C6H7N5O4S (P-1): calculated and measured properties

Volume. Calculations give 9.77 Å³/atom with r2SCAN+rVV10. In the lab it is 10.37 Å³/atom (298 K, diffraction).